We ran PET-OMat-S+D3(BJ) (machine-learned potential) on SiSe₂ (No. 72) (at 4 GPa) and found that its average volume per atom is 22.7 Å³/atom. In experiments on SiSe2 (Ibam) at ambient pressure, the volume is 28.25 Å³/atom (diffraction).